Simulation summary

Task: estimate the r2SCAN result for YTaBi2O8 (Imm2) (remark: doubtful).
Answer: hole effective mass (harmonic mean over directions) 1.521 m0

Task: estimate the PBEsol result for Ca3 Ni2 O5 (Cmmm).
Answer: average volume per atom 11.5 Å3/atom

Q: What does LDA give for Ge1 S1 Se5 Sn2 (P3m1)?
A: The Hill shear modulus is 18.93 GPa, the E_Hill is 48.89 GPa, the second-order elastic constant C11 is 112.7 GPa, the second-order elastic constant C12 is 36.70 GPa, the second-order elastic constant C13 is 25.84 GPa and the second-order elastic constant C33 is 30.50 GPa.

Task: estimate the SevenNet-0 (machine-learned potential) result for Au1 Li1 O4 Sr2 (P4/mmm) (biaxial ε∥ = +1%, (001) plane).
Answer: average volume per atom 14.7 Å3/atom

Q: What does PBEsol give for Zr2VCo2Cu (P21/m)?
A: The average volume per atom is 14.2 Å3/atom.

Task: estimate the HSE06+D3(BJ) result for C9H8BrNO (P-1) (at 6 GPa).
Answer: calculated band gap 3.81 eV

Q: What does BEEF-vdW give for NbS (P-6m2) (+1% biaxial strain in the (10-10) plane)?
A: The average volume per atom is 15.9 Å3/atom.
In experiments on unstrained NbS (P-6m2), the volume is 15.55 Å³/atom (diffraction).

Q: What does HSE06 give for Ni3 P2 (P4/mbm) (at 6 GPa)?
A: The calculated band gap is 0.00 eV.

Q: What does PBEsol give for Mo1 Ni7 (P-6m2)?
A: The bulk modulus B0 is 245 GPa.

Task: estimate the Stillinger-Weber (force field) result for Cd5Zn2Se3Te4 (R3m) (+1.12% shear strain between [1-100] and [11-20]).
Answer: E_strained − E_unstrained 0.290 meV per atom and shearing stress (τ) 0.280 GPa

Q: What does PBEsol give for alpha-WB (I41/amd)?
A: The average volume per atom is 10.3 Å3/atom.
As measured, it has a volume of 10.27 Å³/atom (diffraction).

Task: estimate the r2SCAN0 result for Cd1 Cs1 F5 Rb2 (Immm) (biaxial ε∥ = -2.25%, (100) plane).
Answer: calculated band gap 7.57 eV